First-principles data

Within DFT (PBEsol), Ru2Rh (P-3m1) is found to have a density of states within about 0.2 eV of the Fermi energy of 1.018 states/eV per atom, a Fermi velocity averaged over the Fermi surface of 5.468 10⁵ m/s, a Hill-averaged shear modulus G$_{H}$ of 203.9 GPa, a VRH Young's modulus of 505.6 GPa, a c$_{11}$ of 635.3 GPa and a c$_{12}$ of 193.8 GPa.
Within r2SCAN meta-GGA, Hf$_{2}$CN (P-6m2) is found to have a density of states within about 0.2 eV of the Fermi energy of 0.223 states/eV per atom.
Within WC, HfRh$_{3}$ (Pm-3m) is found to have a density of states within about 0.2 eV of the Fermi energy of 0.845 states/eV per atom and a Fermi velocity averaged over the Fermi surface of 4.425 10⁵ m/s.
Within LAK, B20 PtAl (P2$_{1}$3) is found to have a density of states within about 0.2 eV of the Fermi energy of 0.199 states/eV per atom.
Within r2SCAN meta-GGA, B2 RuAl (Pm-3m) is found to have a density of states within about 0.2 eV of the Fermi energy of 0.749 states/eV per atom and a Fermi velocity averaged over the Fermi surface of 5.858 10⁵ m/s.
Within DFT (PBEsol), LiPd$_{2}$Ge (Fm-3m) (at the lattice parameters of LiPd$_{2}$Sn) is found to have a density of states within about 0.2 eV of the Fermi energy of 0.508 states/eV per atom and a Fermi velocity averaged over the Fermi surface of 6.413 10⁵ m/s.
Within DFT (PBEsol), LuCu2Si2 (I4/mmm) is found to have a density of states within about 0.2 eV of the Fermi energy of 0.200 states/eV per atom, a direction-averaged Drude plasma frequency of 4.860 eV, a ħω_p,ab of 4.978 eV, a free-carrier plasma energy in the c direction of 4.614 eV, a directionally averaged resistivity–mean free path product of 16.98 10⁻¹⁶ Ω m² and a bulk resistivity × MFP, basal plane of 17.34 10⁻¹⁶ Ω m².
Within DFT-LDA, A15 Mo3Ge (Pm-3n) (remark: doubtful) is found to have a density of states within about 0.2 eV of the Fermi energy of 0.424 states/eV per atom.
AlAg (R-3m) was studied in DFT-LDA, where its density of states within about 0.2 eV of the Fermi energy equals 0.330 states/eV per atom and its Fermi velocity averaged over the Fermi surface equals 9.734 10⁵ m/s.
Within DFT (PBEsol), D022 niobium trialuminide (uniaxial strain ε = -2% along [110]) is found to have a density of states within about 0.2 eV of the Fermi energy of 0.131 states/eV per atom, a direction-averaged Drude plasma frequency of 1.710 eV, a directionally averaged resistivity–mean free path product of 68.28 10⁻¹⁶ Ω m², an E$_{strain}$ of 6.469 meV/atom and a longitudinal stress in uniaxial tension (+) or compression (−) of -6.804 GPa.
Within DFT (PBEsol), YB2 (P6/mmm) (on the lattice of ScB2) is found to have a density of states within about 0.2 eV of the Fermi energy of 0.407 states/eV per atom, a Fermi velocity averaged over the Fermi surface of 5.401 10⁵ m/s, a direction-averaged Drude plasma frequency of 5.982 eV, a ħω_p,ab of 6.188 eV, a free-carrier plasma energy in the c direction of 5.549 eV and a directionally averaged resistivity–mean free path product of 8.300 10⁻¹⁶ Ω m².
D022 TaGa$_{3}$ was studied in DFT (PBEsol), where its density of states within about 0.2 eV of the Fermi energy equals 0.194 states/eV per atom, its ħω_p,ab equals 2.635 eV, its free-carrier plasma energy in the c direction equals 2.641 eV, its directionally averaged resistivity–mean free path product equals 37.60 10⁻¹⁶ Ω m², its bulk resistivity × MFP, basal plane equals 41.51 10⁻¹⁶ Ω m² and its product of resistivity and electron mean free path along the c direction equals 31.63 10⁻¹⁶ Ω m².
VZrC2 (P-6m2) (on the lattice of VTaC2) was studied in DFT (PBEsol), where its density of states within about 0.2 eV of the Fermi energy equals 0.302 states/eV per atom, its Fermi velocity averaged over the Fermi surface equals 4.545 10⁵ m/s, its direction-averaged Drude plasma frequency equals 3.869 eV, its ħω_p,ab equals 2.836 eV, its free-carrier plasma energy in the c direction equals 5.369 eV and its directionally averaged resistivity–mean free path product equals 16.48 10⁻¹⁶ Ω m².
AlB2-type zirconium boride was studied in PBEsol+SOC, where its density of states within about 0.2 eV of the Fermi energy equals 0.098 states/eV per atom.
TiTaSi2 (P4/mmm) (on the lattice of TiTaAl2) was studied in r2SCAN meta-GGA, where its density of states within about 0.2 eV of the Fermi energy equals 0.590 states/eV per atom, its direction-averaged Drude plasma frequency equals 5.863 eV, its ħω_p,ab equals 5.985 eV, its free-carrier plasma energy in the c direction equals 5.612 eV, its directionally averaged resistivity–mean free path product equals 9.362 10⁻¹⁶ Ω m² and its bulk resistivity × MFP, basal plane equals 9.165 10⁻¹⁶ Ω m².
Within r2SCAN meta-GGA, rock-salt tantalum(IV) carbide (Fm-3m) is found to have a density of states within about 0.2 eV of the Fermi energy of 0.302 states/eV per atom, a Fermi velocity averaged over the Fermi surface of 10.01 10⁵ m/s, a direction-averaged Drude plasma frequency of 8.469 eV and a directionally averaged resistivity–mean free path product of 6.932 10⁻¹⁶ Ω m². In the lab, TaC (Fm-3m) shows a plasma energy of 7.9 eV (fit to optical phase data).
Within DFT (PBEsol), alpha-MoB2 (P6/mmm) (at 20 GPa) is found to have a density of states within about 0.2 eV of the Fermi energy of 0.452 states/eV per atom, a Fermi velocity averaged over the Fermi surface of 6.947 10⁵ m/s, a Hill-averaged shear modulus G$_{H}$ of 199.3 GPa, a VRH Young's modulus of 512.6 GPa, a c$_{11}$ of 725.0 GPa and a c$_{12}$ of 190.6 GPa. In experiments on MoB2 (phase not stated) at ambient pressure, the Young's modulus is 569 GPa.
Within rev-vdW-DF2, Nb$_{2}$InC (niobium indium carbide) (P6$_{3}$/mmc) (at the lattice parameters of Nb$_{2}$AlC) is found to have a density of states within about 0.2 eV of the Fermi energy of 0.414 states/eV per atom.
Within DFT (PBE), PdAg (P4/mmm) (at the lattice parameters of PdZn) (remark: doubtful) is found to have a density of states within about 0.2 eV of the Fermi energy of 0.536 states/eV per atom.
B1 carborundum was studied in rSCAN, where its density of states within about 0.2 eV of the Fermi energy equals 0.101 states/eV per atom.
Within DFT-LDA, NaCl-type hafnium(IV) carbide is found to have a density of states within about 0.2 eV of the Fermi energy of 0.147 states/eV per atom, a direction-averaged Drude plasma frequency of 3.521 eV and a directionally averaged resistivity–mean free path product of 27.09 10⁻¹⁶ Ω m².
Within vdW-DF-cx, L12 TiPd$_{3}$ (uniaxial strain ε = -0.8% along [001]) (remark: doubtful) is found to have a density of states within about 0.2 eV of the Fermi energy of 0.348 states/eV per atom.
TiMo (Pm-3m) was studied in DFT (PBEsol), where its density of states within about 0.2 eV of the Fermi energy equals 1.685 states/eV per atom, its Fermi velocity averaged over the Fermi surface equals 4.243 10⁵ m/s, its direction-averaged Drude plasma frequency equals 8.656 eV and its directionally averaged resistivity–mean free path product equals 3.649 10⁻¹⁶ Ω m².
Within r2SCAN meta-GGA, RhAl (rhodium aluminide) (P3m1) is found to have a density of states within about 0.2 eV of the Fermi energy of 0.643 states/eV per atom, a Fermi velocity averaged over the Fermi surface of 5.126 10⁵ m/s, a direction-averaged Drude plasma frequency of 6.171 eV, a ħω_p,ab of 7.056 eV, a free-carrier plasma energy in the c direction of 3.827 eV and a directionally averaged resistivity–mean free path product of 7.657 10⁻¹⁶ Ω m².
Within DFT (PBEsol), TiNbMoRu (F-43m) is found to have a density of states within about 0.2 eV of the Fermi energy of 0.752 states/eV per atom, a Fermi velocity averaged over the Fermi surface of 4.041 10⁵ m/s, a Hill-averaged shear modulus G$_{H}$ of 98.05 GPa, a VRH Young's modulus of 257.4 GPa, a c$_{11}$ of 409.9 GPa and a c$_{12}$ of 138.7 GPa.
L12 Ag$_{3}$Au (Pm-3m) was studied in DFT (PBE), where its density of states within about 0.2 eV of the Fermi energy equals 0.260 states/eV per atom and its Fermi velocity averaged over the Fermi surface equals 10.85 10⁵ m/s.
Within DFT (PBEsol), Pd$_{2}$CuAu (P3m1) (at the lattice parameters of Pd$_{2}$CuIn) (remark: doubtful) is found to have a density of states within about 0.2 eV of the Fermi energy of 0.804 states/eV per atom.
Within DFT-LDA, MoVC (P3m1) is found to have a density of states within about 0.2 eV of the Fermi energy of 0.476 states/eV per atom and a Fermi velocity averaged over the Fermi surface of 4.685 10⁵ m/s.
Within DFT (PBE), L12 Ni3Ge (Pm-3m) (remark: doubtful) is found to have a density of states within about 0.2 eV of the Fermi energy of 0.497 states/eV per atom.
Within DFT (PBE), HfWAlC (P-6m2) is found to have a density of states within about 0.2 eV of the Fermi energy of 0.543 states/eV per atom.
ZrS (zirconium monosulfide) (P4/nmm) was studied in DFT (PBEsol), where its density of states within about 0.2 eV of the Fermi energy equals 0.616 states/eV per atom, its Fermi velocity averaged over the Fermi surface equals 5.498 10⁵ m/s, its direction-averaged Drude plasma frequency equals 6.326 eV, its ħω_p,ab equals 7.360 eV, its free-carrier plasma energy in the c direction equals 3.420 eV and its directionally averaged resistivity–mean free path product equals 8.444 10⁻¹⁶ Ω m².
Within DFT (PBEsol), Sr$_{2}$N (distrontium nitride) (R-3m) is found to have a density of states within about 0.2 eV of the Fermi energy of 0.323 states/eV per atom, a Fermi velocity averaged over the Fermi surface of 4.641 10⁵ m/s, a direction-averaged Drude plasma frequency of 2.543 eV, a ħω_p,ab of 3.011 eV, a free-carrier plasma energy in the c direction of 1.129 eV and a directionally averaged resistivity–mean free path product of 35.57 10⁻¹⁶ Ω m².